First-principles data

[HSE06 hybrid DFT] Ag5Au3Sn (Imm2): calculated energy gap = 0.0 eV
[HSE06 hybrid DFT] GaAl3N4 (Cc), neutral Al vacancy (site 2 of 3), 32-atom cell (remark: doubtful: the moment doesn't fit the electron count, so bands are partly filled on this k-mesh): calculated largest eigenvalue gap in the neighborhood of the Fermi level = 1.624 eV, calculated ε(lowest unoccupied) − ε(highest occupied) = 0.000 eV, net μ_spin per cell = 1.5 μB, largest local spin magnetic moment μ_spin = 0.610 μB [measured: Al0.75Ga0.25N (alloy, wurtzite, P63mc): band gap = 5.25 eV (film, 300 K, deep-UV photoluminescence)]
[HSE06 hybrid DFT] F8Ge2Sn (C2/m): calculated smallest valence-to-conduction band gap at the same k-point = 4.787 eV, hole conductivity effective mass (directional harmonic mean) = 1.851 mₑ
[DFT (PBEsol)] GeNbPt (P2_1/m), (010) face, film 7.8 angstroms in thickness: surface energy per unit area = 2.1 J m⁻²
[HSE06 hybrid DFT] B2Ru, (100) thin film, ≈10 Å thick, Ru → Co substitution at the outermost Ru sites: density of states within about 0.2 eV of the Fermi energy = 0.203 states/eV per atom
[DFT-LDA] CaLaN4 (C2), neutral antisite lanthanum on the calcium sublattice (La_Ca), pure-element reservoirs, 24-atom supercell (remark: doubtful: it includes the strain energy of another functional's geometry): formation energy = -1.2 eV
[DFT-LDA] Au2Ni (C2/m), (001) face, film 20.1 angstroms in thickness: work function = 5.0 eV
[mTASK] NbWS2Se2 (C2/m): density of states within about 0.4 eV of the Fermi energy = 0.399 states/eV per atom
[DFT (PBEsol)] Ba5Sr2, (11-20) thin film, roughly 10 Å in thickness, corresponding to a {110} face of the cubic parent: a = 10.51 Å, unit-cell parameter b = 11.82 Å, average distance from each atom to its closest neighbor = 4.104 Å, z_max − z_min of the atomic positions = 6.813 Å
[HISS] SSn (P2_12_12_1), (010) face, film 8.9 angstroms in thickness: calculated energy gap = 1.8 eV [measured: bulk SSn (Pnma): band gap = 1.1 eV]
[HSE06 hybrid DFT] In2PtY6 (P-62m), neutral interstitial oxygen (O_i), pure-element reservoirs, 27-atom supercell (remark: doubtful: it includes the strain energy of another functional's geometry): formation energy = -5.9 eV
[PBEsol+U] chalcopyrite AgInS2 (I-42d), Ir substituting for Ag, 1 in 8 (remark: doubtful: the moment doesn't fit the electron count, so bands are partly filled on this k-mesh): net μ_spin per cell = 1.111 μB, largest local spin magnetic moment μ_spin = 0.589 μB